DFT results

At the HSE06@PBE level, a 2D sheet of ordered GaSe0.125S0.875 shows a computed VBM–CBM gap of 3.31 eV. According to DFT (LDA), FeNiB (110) (space group Fmmm, no. 69) (5.3 Å thick film) has a magnetic moment of 0.81 μ_B/atom. According to DFT (PBE), a neutral Zr vacancy in Zr4H7O (space group P-43m) (24-atom cell) (remark: doubtful) has a DOS within ~0.4 eV of EF of 0.256 states/eV per atom. According to vdW-DF, In3Ga2Al3P7N (space group Cm, no. 8) has a V/N of 22.4 A^3/atom. According to DFT (r2SCAN), a neutral niobium monovacancy (VNb) (4-fold site) in Nb3Ga2 (space group P4/mbm, no. 127) (30-atom supercell) has a DOS within ~0.4 eV of EF of 0.485 states/eV per atom. At the DFT (PBEsol) level, the (110) surface of zinc-blende AlP (space group F-43m) (11.7 Å film) (remark: doubtful: it includes the strain energy of another functional's geometry) shows a surface formation energy of 0.99 J/m². At the PBE+D3(BJ) level, Hf3SnSe3S5 (space group Cm, no. 8) shows a ρ of 6.318 g/cm³, a mean nearest-neighbour (NN) spacing of 2.576 Å, an a of 12.72 Å, a cell parameter along the b axis of 7.382 Å, a length of lattice vector c of 5.885 Å and a lattice angle β of the conventional cell of 90.33 °. According to RPBE, titanium orthosilicate (110) (space group I41md, no. 109) (8.8 Å thick film) has an electron affinity of 5.31 eV. According to SevenNet-0+D3(BJ) (machine-learned potential), a neutral cadmium monovacancy (VCd) in wurtzite cadmium selenide (36-atom cell, Cd-rich growth conditions) has a defect formation enthalpy ΔHf of 2.37 eV. According to DFT (LDA), LaSO (space group Cmce, no. 64) has a computed VBM–CBM gap of 1.29 eV. In the lab, it shows an optical gap of 2.56 eV (the onset of absorption within the sulphur pairs, at an unstated temperature, by diffuse reflectance, on a powder). At the DFT (PBEsol) level, 3R-calcium disilicide (10-11) (6.5 Å thick film) shows a DOS within ~0.2 eV of EF of 0.426 states/eV per atom. At the HSE06@PBE level, ordered AlP0.5As0.5 (11-20) (space group P3m1, no. 156) (11.8 Å thick film) shows an IP of 5.91 eV. According to DFT (PBEsol), ordered Sc0.8Ga0.2N (space group R-3m, no. 166) has a computed largest energy gap near the Fermi level of 0.257 eV and a computed occupied-unoccupied gap of 0.257 eV. According to DFT (PBEsol), ordered Mg0.5Zn0.5S (space group P-4m2, no. 115) has an excess enthalpy over a mechanical mixture of F-43m ZnS and F-43m MgS of 15.32 meV per atom. At the r²SCAN+D3(BJ) level, InGaS3 (010) (space group Cm, no. 8) (7.6 Å thick film) shows an IP of 6.53 eV. According to rSCAN, cubic SrF2 (space group Fm-3m) (remark: doubtful: it includes the strain energy of another functional's geometry) has a formation energy from the elements of -4.23 eV/atom. In experiments on SrF2 (Fm-3m), the formation enthalpy is -1216.3 kJ/mol, or -4.202 eV/atom (298 K). According to PBEsol+D3, InGaAlAs3 (11-20) (space group P3m1, no. 156) (8.3 Å thick film) has an electron affinity of 3.98 eV. At the PET-OMat-S (machine-learned potential) level, the (11-20) surface of GaVC2 (space group R3m) (9.9 Å film) shows a surface formation energy of 1.66 J/m². At the DFT (PBE) level, Ga2S2Te (100) (space group I41md, no. 109) (7.2 Å thick film) shows a mean nearest-neighbour (NN) spacing of 2.415 Å, a geometric slab thickness excluding atomic radii of 7.820 Å and a shortest interatomic distance d_min of 2.307 Å. According to DFT (PBEsol), ordered Sc0.625Al0.25In0.125N (space group Cmm2, no. 35) has a hole effective mass (harmonic mean over directions) of 0.493 m0 and an excess enthalpy over a mechanical mixture of Cmm2 Sc5Al3N8 and Cmm2 Sc5In3N8 of 32.19 meV per atom. At the DFT (PBEsol) level, MoSnSi (0001) (space group P3212, no. 153) (11.7 Å thick film) shows a surface formation energy of 1.42 J/m². At the DFT (PBE) level, a (10-10)-oriented film of titanium monosulfide (roughly 8 Å in thickness, outermost S sites occupied by Se) shows a magnetic moment of 0.27 μ_B/atom. At the DFT (PBEsol) level, lithium metagermanate (100) (space group Cmc21, no. 36) (9.7 Å thick film) shows an electron affinity of 2.27 eV. According to DFT (PBEsol), W2MoN3 (space group Amm2, no. 38) (biaxially strained by +1% in the (001) plane ({10-10} in parent hexagonal indices)) has a DOS within ~0.4 eV of EF of 0.539 states/eV per atom. At the DFT (PBE) level, zinc tin arsenide (11-20) (space group P3m1, no. 156) (4.2 Å thick film) shows a surface formation energy of 0.37 J/m². At the DFT (PBEsol) level, lithium nickel oxide (001) (space group I41/amd, no. 141) (8.3 Å thick film) (remark: doubtful: it includes the strain energy of another functional's geometry) shows a surface formation energy of 1.46 J/m². At the HSEsol level, the (010) surface of HfTiO4 (space group P21212) (5.1 Å film) shows an electron affinity of 3.29 eV. At the DFT (r2SCAN) level, the (100) surface of Ti3Cr2N5 (space group C2/m) (17.0 Å film) shows a computed VBM–CBM gap of 0.00 eV. At the DFT (PBEsol) level, a neutral chlorine monovacancy (VCl) (6-fold site) in Suzuki-type Li6MgCl8 (space group Fm-3m, no. 225) (30-atom supercell) shows a mean radial displacement of the defect's first coordination shell (positive outward) of -0.019 Å and a largest displacement of a host atom of 0.028 Å. At the r²SCAN+rVV10 level, a substitutional aluminum impurity at the tin site (AlSn) in NaSnP (space group P63mc, no. 186) (1 out of 8) shows a substitution energy E_sub of 0.26 eV. According to r²SCAN+rVV10, the (0001) surface of α-quartz GeO2 (space group P3121) (11.6 Å film) has an electron affinity of 4.90 eV. At the PBE0 level, a substitutional germanium impurity at the indium site (GeIn) in InGaAlP3 (space group P3m1, no. 156) (1 out of 4) (remark: doubtful) shows a net μ_spin per cell of 0.490 μ_B and a maximum site-projected spin moment of 0.026 μ_B.